Simulation summary

- BaSrPtO3 in C2/m, Se substituting for O (site 2 of 3), 1 in 18: SevenNet-l3i5 (machine-learned potential) substitution energy 2.51 eV
- (101̄0) trigonal CaZnO₂ surface in P3₁21, d_slab = 6.3 Å: HISS electron affinity 1.80 eV
- orthorhombic InGa₃P₃As in Amm2, tin dopant on a gallium site (Sn_Ga) (next to 1 As and 3 P), 1-in-12 replacement: HSE06 theoretical widest gap near the Fermi level 1.386 eV, theoretical gap between filled and empty levels 0.000 eV
- orthorhombic Ba₃NiRu₂Ir₃Sb₆ in F222: HSE06 (remark: doubtful: it includes the strain energy of another functional's geometry) formation energy -0.57 eV per atom
- (110) tetragonal TiV₄Pt₅ surface in P4/mmm, d_slab = 7.6 Å: r2SCAN theoretical band gap 0.00 eV
- hexagonal SrTa₄O₁₁ in P6₃22, iron dopant on a tantalum site (Fe_Ta) (site 2 of 2), 1-in-8 replacement: PBEsol+DMFT largest lasting moment of a d shell in the paramagnet 2.997 μB, largest instantaneous moment of a d shell 3.247 μB
- monoclinic thallium hexafluoroantimonate (TlSbF₆) in C2/m: TASK (remark: doubtful) mean electron effective mass 1.58 electron masses
- (101̄1) rhombohedral RhPt₂Al₄ surface in R3̄m, d_slab = 10.8 Å: r2SCAN+SOC (remark: doubtful: it includes the strain energy of another functional's geometry) surface energy 1.84 J/m²
- TaMo₂C, thin film exposing the (112̄0) face, ~8 Å thick, indexed on the ordered crystal's axes, outermost Mo replaced by W: PBEsol mean distance to the nearest neighbour 2.225 Å, height between the outermost atoms 6.366 Å, distance from a replaced site to the nearest atom of the rest of the film 2.015 Å
- rhombohedral zinc cyanamide (ZnCN₂) in R3̄m: B1WC theoretical widest gap near the Fermi level 3.319 eV, theoretical gap between filled and empty levels 3.319 eV [measured: ZnCN2 (I-42d): band gap 4.32 eV (indirect gap)]
- orthorhombic La₂NTe in Cccm, selenium dopant on a tellurium site (Se_Te), 1-in-8 replacement: PET-OMat-S (machine-learned potential) substitution energy -0.32 eV
- (110) orthorhombic Rb₂Pt₃S₄ surface in Fmmm, d_slab = 5.5 Å: HISS+SOC (remark: doubtful: it includes the strain energy of another functional's geometry) surface energy 0.84 J/m²
- tetragonal Sc₄MoAl₃ in I4/mmm: HSE06 formation energy -0.42 eV per atom
- tetragonal Sc₄ZrRu₅ in P4/mmm: MS1 density of states within about 0.2 eV of the Fermi level 0.636 states/eV per atom
- (101) tetragonal Ti₂Ni surface in I4/mmm, d_slab = 14.2 Å: HSE06 theoretical band gap 0.00 eV
- AuCu3-type lanthanum tristannide, neutral missing tin atom (v_Sn), 32-atom simulation cell, Sn-rich chemical potentials: PET-OMAD-S (machine-learned potential) formation energy 0.42 eV